DFT results

At the DFT (r2SCAN) level, HfTiN [Cmmm] shows an a-axis length of 7.021 Å, a lattice parameter b of 7.499 Å, a unit-cell parameter c of 3.142 Å, a mass per unit volume of 9.651 g/cm^3, an average nearest-neighbor distance of 2.132 Å and a separation of the closest pair of atoms of 2.102 Å.
According to DFT-PBEsol, the (11-20) surface of Cd2HgS2Se [P3m1] (8.5 Å film) has an EA of 4.65 eV.
According to rev-vdW-DF2, a neutral vacancy on the O sublattice (site 2 of 2) in NiSnO2Cl2 [Pmm2] (24-atom cell) has an average nearest-neighbor outward relaxation at the defect site of -0.005 Å and a largest displacement of a host atom of 0.185 Å.
According to DFT (r2SCAN), C11b Cr2Al (100) [I4/mmm] (7.3 Å film) (remark: doubtful) has a work function of 3.80 eV.
At the DFT-PBE level, a Pb substitutional on In (site 2 of 2) in InGaAlN3 [Cm] (1 in 6) shows a net spin magnetization integrated over the cell of 0.924 Bohr magnetons and a largest atomic spin magnetic moment of 0.162 Bohr magnetons.
At the DFT (r2SCAN) level, TaNb2P3 [Fdd2] shows an a-axis length of 4.713 Å, a lattice parameter b of 14.14 Å and a unit-cell parameter c of 11.43 Å.
At the DFT-PBEsol level, the (100) surface of MgTa2O6 [P42/mnm] (7.1 Å film) shows a theoretical minimum direct energy gap of 3.171 eV. Experiment gives MgTa2O6 (P42/mnm) an optical gap of 4.28 eV (at an unstated temperature, from the absorption edge in transmission, on a single crystal).
According to GFN1-xTB (tight binding), SnSi5Ge6 [P3m1] has a Hill-averaged shear modulus G_H of 33.92 GPa, a polycrystalline Young's modulus (Hill) of 87.95 GPa, a second-order elastic constant C11 of 120.6 GPa, a second-order elastic constant C12 of 50.21 GPa and a second-order elastic constant C13 of 42.71 GPa.
At the DFT-PBEsol level, body-centered cubic molybdenum (111) (4.5 Å film) (remark: doubtful) shows a work function of 3.97 eV. Experimentally, it has a work function of 4.3 eV (single crystal, (111) face, thermionic emission).
According to DFT (LDA), Sn2Ge2SeS2Te [Pm] has an E_f of -0.30 eV/atom.
According to DFT (r2SCAN), a neutral vacancy on the Te sublattice (site 1 of 2) in Cd6SSe3Te2 [P3m1] (36-atom cell, from the pure elements) has a ΔE_f of 2.37 eV.
At the PBE+D3(BJ) level, a Ce substitutional on Al (site 3 of 3) in ordered In0.5Al1.5O3 [R3] (1 in 12) shows a net spin magnetization integrated over the cell of 1 Bohr magnetons and a largest atomic spin magnetic moment of 1.013 Bohr magnetons.
According to DFT (LDA), a B substitutional on Ge in GeSi2C2Sn [P3m1] (1 in 4) (remark: doubtful: it includes the strain energy of another functional's geometry) has a ΔE_sub of -1.25 eV.
At the DFT (LDA) level, Ti5NiBSi2 [Amm2] shows a volume per atom of 13.1 Å³/atom.
At the PBE+D3(BJ) level, TiSSe [P3m1] shows a volume per atom of 19.3 Å³/atom.
According to DFT-PBEsol, LaNi2Si2 [Fmmm] has an a-axis length of 5.753 Å, a lattice parameter b of 5.786 Å, a unit-cell parameter c of 9.541 Å, a mass per unit volume of 6.535 g/cm^3, an average nearest-neighbor distance of 2.487 Å and an average distance from Si to its 5 nearest neighbors of 2.368 Å.
According to GFN1-xTB (tight binding), Al3GaP3As [Cm] has a volume per atom of 21.7 Å³/atom.
At the r2SCAN+D3(BJ) level, a neutral In vacancy in In4PN3 [P-43m] (32-atom cell) shows a net spin magnetization integrated over the cell of 2.943 Bohr magnetons and a largest atomic spin magnetic moment of 0.590 Bohr magnetons.
According to MACE-MPA-0 (machine-learned potential), a neutral vacancy on the Al sublattice (site 3 of 7) in Al7AsSb6 [R3m] (42-atom cell, from the pure elements) has a ΔE_f of 2.06 eV.
According to SevenNet-0 (machine-learned potential), TiNbN2 (11-20) [P-6m2] (5.8 Å film) has a surface energy γ of 2.38 J m⁻².
At the DFT (r2SCAN) level, rubidium cadmium tribromide (RbCdBr3) [Pm-3m] shows a volume per atom of 33.4 Å³/atom.
At the r2SCAN+rVV10 level, a 2D form of SnPt2S6 [C2/m] (1 layer) shows an ionization energy of 6.43 eV.
At the DFT-PBE level, a film, in (110) orientation, of zinc monoxide (ZnO) (about 10 Å thick) shows an EA of 4.85 eV.
According to DFT-PBEsol, a neutral vacancy on the Te sublattice (site 3 of 4) in Cd3Zn3Se2Te4 [P3m1] (36-atom cell) has an average nearest-neighbor outward relaxation at the defect site of -0.101 Å and a largest displacement of a host atom of 0.959 Å.
At the DFT-PBEsol level, the (0001) surface of CaSnO3 [R-3] (15.2 Å film) shows a theoretical minimum direct energy gap of 3.204 eV.
At the DFT-PBEsol level, ordered Na1.5Li0.5O [Pn-3m] shows an E_f of -1.31 eV/atom.
At the DFT (r2SCAN) level, a neutral C-on-Si antisite (site 1 of 3) in SnSi5C6 [C2] (36-atom cell, from the pure elements) shows a ΔE_f of 4.37 eV.
At the DFT (LDA) level, ordered PbTe0.5S0.5 [P4/mmm] (remark: doubtful) shows a Hill-averaged shear modulus G_H of 32.47 GPa, a polycrystalline Young's modulus (Hill) of 81.66 GPa, a Poisson's ratio (Hill) of 0.258, a polycrystalline longitudinal elastic wave velocity v_l of 3.447 km/s, an isotropic aggregate V_S of 1.970 km/s and a θ_D^el of 213.4 K.
According to DFT-PBE, Sn2Pb3Si3 [Pm] has a mass per unit volume of 6.046 g/cm^3, an average nearest-neighbor distance of 2.610 Å, an a-axis length of 7.828 Å, a lattice parameter b of 4.475 Å, a unit-cell parameter c of 7.866 Å and a cell angle beta (conventional cell) of 109.9 °.
At the PET-OMAD-S (machine-learned potential) level, CdPb3Se4 [Pm-3m] shows an E_f of -0.48 eV/atom.
At the DFT-PBE level, ZrPtSi2 [Pmc21] shows a mean density of states in a window of roughly ±0.2 eV centred on E_F of 0.502 states/eV per atom.
According to WC, Pb3Sn2S4Se (11-20) [R3m] (8.5 Å film) has an ionization energy of 4.41 eV.